Simulation summary

* Ba2Bi2O5 in P21/c, at 1.5 GPa: SevenNet-l3i5 (machine-learned potential) cell volume per atom 19.2 Å^3/atom
* tetragonal BaBiCs in P4/nmm, at 3 gigapascals: SG4 (remark: doubtful) electron effective mass 0.92 m_0
* monoclinic Al2SSeTe in Cm: HSE calculated minimum direct band gap 2.221 eV, G_Hill 18.91 GPa, aggregate Young's modulus Y (VRH) 46.41 GPa, Poisson's ratio (Voigt–Reuss–Hill average) 0.227, longitudinal wave speed cL in a polycrystal 3.844 km s⁻¹, transverse acoustic velocity vT in polycrystalline form 2.284 km s⁻¹
* orthorhombic AuGe4 in Ccce: GGA-PBEsol ΔEf 0.09 eV/atom
* triclinic C7H6N4Se3 in P-1, at the lattice parameters of C7H6N4S3: r²SCAN+D3(BJ) calculated bandgap 1.49 eV
* Cu5AuAg2In6Sn2 in Fmm2, +2.4% biaxial strain in the (010) plane: GGA-PBEsol (remark: doubtful) total energy per atom referenced to zero strain 5.974 meV per atom
* tetragonal Mo7Pt in P4/mmm: EAM (force field) elastic stiffness c44 103.5 GPa, Poisson's ratio (Voigt–Reuss–Hill average) 0.310, longitudinal wave speed cL in a polycrystal 5.883 km s⁻¹, transverse acoustic velocity vT in polycrystalline form 3.085 km s⁻¹, ΘD (elastic) 410.5 K
* Zr2Fe8Co13B6 in Fm-3m: GGA-PBE maximum site-projected spin moment 1.710 Bohr magnetons
* monoclinic C22H14N2O2S in C2/c, (100) in-plane biaxial strain of +1.6%: PBE0-1/3 calculated minimum direct band gap 3.818 eV
* trigonal Sn4Te10V in P-3m1, under uniaxial strain of -1% in the [11-20] direction: r²SCAN+D3(BJ) (remark: doubtful: it relaxed to a cell whose proportions differ from the given one's by over 8%) calculated bandgap 0.00 eV
* cubic CoFeGeMo in F-43m: r²SCAN ρ 9.389 g/cm^3, ⟨dNN⟩ 2.534 Å, lattice constant a 5.853 Å, ⟨d⟩ from the Mo site to its 8 NNs 2.534 Å
* monoclinic I2MgO2Sr2 in C2/m: GGA-PBEsol εs 11.9
* triclinic C3H3N3S3 in P-1, at 2 gigapascals: r²SCAN+D3(BJ) lowest optical phonon frequency at Γ (imaginary shown as negative) 24.93 cm⁻¹
* tetragonal Pb4SSeTe2 in P4mm: RPA@r²SCAN energy relative to the P4/mmm ordering -25.18 meV per atom
* β-MoSi2, under uniaxial strain of -3% in the [0001] direction: SevenNet-0 (machine-learned potential) cell volume per atom 13.6 Å^3/atom [observed: unstrained MoSi2 (I4/mmm): volume 13.42 Å³/atom (diffraction)]
* tetragonal Si4Sn in I-4m2, (001) in-plane biaxial strain of +2%: GFN1-xTB (tight binding) total energy per atom referenced to zero strain 6.138 meV per atom, mean in-plane normal stress in the tension-positive convention 2.053 GPa
* rhombohedral CaGeO6P2 in R-3: GGA-PBEsol (remark: doubtful: the cell's symmetry or starting geometry may have kept it from a lower structure) elastic stiffness c44 32.25 GPa
* rhombohedral Ge3H3LuO6 in R3m: vdW-DF-cx (remark: doubtful: it includes the strain energy of another functional's geometry) ΔEf -1.43 eV/atom
* tetragonal Ba5LiZn4 in P4/mmm: PET-MAD-S 1.6 (machine-learned potential) bulk modulus B0 20 GPa
* S2Sb2Se, 2D form, both in-plane lattice constants changed by +3%: LAK electron effective mass 0.27 m_0
* orthorhombic FeNi4Rh in Amm2: r²SCAN magnetic moment per atom 1.13 μB per atom
* orthorhombic PdTa3 in Cmmm: HSE ΔEf -0.20 eV/atom
* monoclinic Al2Rb2SSe3 in Pm: HSE threshold energy for strong absorption (10 per micrometer) 4.853 eV, R at 589 nm 11.38 %, refractive index at a wavelength of 589 nm 2.018, imaginary part of the refractive index at 589 nm 0.000, refractive index at a wavelength of 193 nm 2.610, imaginary part of the refractive index at 193 nm 1.269
* KAcCl4 in Imma: MACE-MPA-0 (machine-learned potential) ΔEf -2.43 eV/atom